Computed values

Compound  Space group  Case  Functional  Remark  Result  expt.
delafossite PdCrO2  -  -  r²SCAN  -  density 7.08 g/cc; energy relative to competing phases -24 meV/atom; cohesive energy E_c 5.01 eV atom⁻¹; density of states at the Fermi level 0.13 per eV per atom  -
monoclinic Ge1 O3 Sr1  P21/c  -  HSE06  -  calculated minimum direct band gap 5.14 eV  Ge1 O3 Sr1 (cubic perovskite, Pm-3m): smallest direct gap 3.5 eV
tetragonal Fe3 Rh1  P4/mmm  (311) surface plane  r²SCAN  -  work function φ 4.19 eV  -
orthorhombic Al1 Ta3  Cmcm  -  r²SCAN  -  second-highest principal plasma energy divided by the highest 0.90; planar-surface α_s 41 %; T_vis (daylight, 10 nm thick film) 19 %; plasmonic quality factor −ε_1/ε_2 at 633 nm 0.00; spectral reflectance at 633 nm 57 %; ΔR between polarizations at 633 nm 3 points  -
zinc-blende BeTe  -  -  r2SCAN's harmonic phonons, and in part a learned potential's expansion of a structure that it relaxed and DFT didn't  -  ΔE_g(ZPR) with r²SCAN phonons -82 meV; band gap renormalization at room temperature relative to the static lattice (r2SCAN phonons) -127 meV; rate of band-gap change with temperature around 300 K, using r2SCAN lattice dynamics -0.250 meV/K  -
InNb3N4  Pm-3m  -  r²SCAN  -  density 8.24 g/cc; energy relative to competing phases 485 meV/atom; cohesive energy E_c 5.69 eV atom⁻¹; density of states at the Fermi level 0.52 per eV per atom  -
cubic Ga1 Li2 Pd1  F-43m  -  r²SCAN  -  shear elastic modulus 31 GPa; elastic modulus 82 GPa  -
tetragonal Ba10 Bi4 O3  I4/mmm  gap: HSE06  an index that was given by hand  with an index that was given by hand  two-pitch best-focus delta of the mask 10.1 nm; thickness needed to block 193 nm light to OD 3 127 nm; dense L/S contrast of the mask 98.0 %; film refractive index at 193 nm 1.16; Im(ñ) of the film at 193 nm 0.86  -
orthorhombic Fe11 Mo1 Tb1  Imm2  -  r²SCAN  -  mean atomic volume 13.4 Å3/atom  -
Zn2PN3  Cmc21  -  HSE06  -  calculated minimum direct band gap 4.83 eV  -
Y2Co2I  P63/mmc  -  r²SCAN  -  ΔE_f -0.59 eV atom⁻¹  -
monoclinic Ag2 O3 Te1  P21/c  (100) surface plane  r²SCAN  -  ionization potential 5.16 eV  -
Hf2AlN MAX phase  -  -  Ziman's formula (on r2SCAN's electron-phonon coupling, with PBEsol's spin-orbit correction)  -  r2SCAN phonon-limited temperature coefficient of resistivity α at room temperature with any correction for spin-orbit coupling 0.400 % per K  -
trigonal Al1 As1 S1 Zn1  P3m1  -  r2SCANh  -  calculated bandgap 2.34 eV  -
rock-salt ZrC  Fm-3m  -  r2SCAN+rVV10  -  mean atomic volume 13.0 Å3/atom  volume 12.98 Å³/atom (298 K, diffraction)
Zr3ON  R-3  -  r2SCAN+rVV10  -  density 7.04 g/cc; energy relative to competing phases 35 meV/atom; cohesive energy E_c 7.11 eV atom⁻¹; density of states at the Fermi level 0.49 per eV per atom  -